compound, symmetry, case, method, cell volume per atom [Å³ per atom], experiment
Ta3Se2, "I4/mmm, #139", -, rev-vdW-DF2, 19.4, -
CuAu-I Ga0.5Al0.5As, -, -, DFT (r2SCAN), 22.8, -
DySb3S6, "P21/m, #11", -, r2SCAN+rVV10, 23.5, -
ZrSnO4, Cmmm, -, hybrid DFT (HSE06), 12.4, -
Sr2Au3As, "Fmmm, #69", -, DFT-PBEsol, 24.4, -
PrFeGe3, "I4mm, #107", -, DFT (r2SCAN), 18.9, -
DyAlCO, "P63mc, #186", -, r2SCAN+rVV10, 13.3, -
Ba4NdIr3O12, "C2/m, #12", -, DFT (r2SCAN), 15.2, -
GdZnSi3, "I4mm, #107", -, r2SCAN+rVV10, 17.9, -
NiRh2, Immm, -, DFT (r2SCAN), 12.8, -
KPO3, P21/c, no spin, hybrid DFT (HSE06), 17.1, KPO3 (Pnma): volume = 17.11 Å³/atom (diffraction)
RbAg2In9, "I41/amd, #141", -, DFT (r2SCAN), 26.3, -